{"compound": "SnGeSe2", "space_group": "Pmc21", "method": "MS2", "hole mass (harmonic mean over directions) [m_e]": 0.415}
{"compound": "Al3P2N", "system": "sheet", "method": "PBEsol", "mean distance to the nearest neighbour [Å]": 1.958, "height between the outermost atoms [Å]": 0.000, "lattice constant a [Å]": 6.302, "mean distance from the Al site to its first shell of neighbours [Å]": 1.805}
{"compound": "Zr₂CN", "space_group": "R3̄m", "system": "+0.75% (0001) biaxial strain", "method": "PBEsol", "strain normal to the (0001) plane [%]": -0.481}
{"compound": "diniobium pentoxide", "space_group": "Pmmn", "system": "uniaxial strain ε = +2% along [001]", "method": "r2SCAN+rVV10", "energy relative to the unstrained cell [meV/atom]": 3.423, "uniaxial stress, positive in tension [GPa]": 3.679}
{"compound": "ordered Si₀.₅Ge₀.₅", "space_group": "Pmma", "method": "PBE", "formation energy [eV/atom]": 0.02}
{"compound": "GeSi₂O₆", "space_group": "C222", "system": "6 GPa", "method": "PBEsol", "volume [Å³/atom]": 13.9}
{"compound": "VNa₃As₂Cl₂", "space_group": "Fmm2", "method": "PBE", "lattice constant a [Å]": 8.434, "lattice constant b [Å]": 9.324, "lattice constant c [Å]": 12.04, "density [g/cm³]": 2.389, "mean distance to the nearest neighbour [Å]": 2.461, "shortest distance from V to its first shell of neighbours [Å]": 2.238}
{"compound": "ordered Si₀.₁₂₅Ge₀.₈₇₅", "space_group": "Cm", "system": "-2% (010) biaxial strain", "method": "PET-OMAD-S (machine-learned potential)", "energy relative to the unstrained cell [meV/atom]": 8.190, "mean in-plane stress, positive in tension [GPa]": -2.925}
{"compound": "AlFeBi₂O₆", "space_group": "P4/mmm", "system": "8 GPa", "method": "PBE", "remark": "doubtful", "magnetic moment [μB/atom]": 0.24}
{"compound": "NbSSe", "space_group": "P6̄m2", "system": "uniaxial strain ε = +1.5% along [0001]", "method": "GFN1-xTB (tight binding)", "calculated band gap [eV]": 0.00}
{"compound": "hafnium(IV) oxide", "space_group": "Pca2₁", "system": "-2% (001) biaxial strain", "experiment": "unstrained HfO2 (P21/c): volume = 11.53 Å³/atom (diffraction)", "method": "SevenNet-0 (machine-learned potential)", "volume [Å³/atom]": 10.9}
{"compound": "CdAl4As4S", "space_group": "R3m", "method": "PET-OMat-S (machine-learned potential)", "remark": "without LO-TO splitting", "highest zone-center phonon [cm-1]": 439}